DFT results

WMoS2Se2 (P-6m2) by PBE0 → calculated band gap 1.6 eV; vs lab value: WMoS2Se2 (alloy, P63/mmc): optical gap = 1.74 eV (nanostructure, UV-Vis absorbance)
InAl2Sb3 (Imm2) by PBE+D3 → calculated band gap 0.8 eV
InGaPAs (Cm), -0.75% biaxial strain in the (001) plane by PBE → calculated band gap 0.1 eV
NaPd3 (I4/mmm), +1% biaxial strain in the (001) plane by PBE → calculated band gap 0.0 eV